Within HSE06, Cd4HgTe5 (R3m) is found to have a calculated band gap of 0.98 eV. Measurements on Cd4HgTe5 (alloy, F-43m) find a band gap of 1.05 eV (300 K, optical transmission).
Within r2SCAN+rVV10, BeLuGe (P-6m2) is found to have a formation energy of -0.71 eV/atom.
Within r2SCAN+rVV10, ScNaSe2 (R-3m) is found to have a volume of 22.6 Å³/atom.
Within r²SCAN, the (10-12) surface plane of Ni5Si3 (P6_3/mcm) (non-spin-polarized) is found to have a surface energy of 1.51 J/m2.
Within r²SCAN, the (11-20) surface plane of Ga3SiCN3 (P3m1) is found to have an ionization potential of 5.40 eV.
Al4CdP4Se (R3m) was studied in r²SCAN, where its formation energy equals -0.72 eV/atom.
Within r²SCAN, the (011) surface of Nb3Ni3Ga2 (Cmcm) (no spin) is found to have a work function of 4.51 eV.
Within HSE06, Mg2Na3SbS6 (C2/m) is found to have a magnetic moment of 0.00 μB/atom.
VLi7As4 (C2/c) was studied in HSE06, where its calculated band gap equals 1.68 eV.
NOClF4 (I4cm) was studied in r2SCAN+rVV10, where its magnetic moment equals 0.00 μB/atom.
The (110) surface plane of Fe2TbGeN (Cmcm) was studied in r²SCAN, where its work function equals 3.31 eV.
Sc3Ir4In (R-3m) was studied in r²SCAN, where its bulk modulus equals 187 GPa.
Within r²SCAN, YFe6Al6 (Immm) is found to have a shear modulus of 87 GPa and a Young's modulus of 211 GPa.
Within r2SCAN+rVV10, CaAs (P-62m) is found to have a formation energy of -1.29 eV/atom.
Within HSE06, CuInGeS4 (I-4) is found to have a calculated least direct gap of 2.44 eV.
HfZn4Cd11Te16 (I-42m) was studied in r2SCAN+rVV10, where its shear modulus equals 14 GPa and its Young's modulus equals 39 GPa.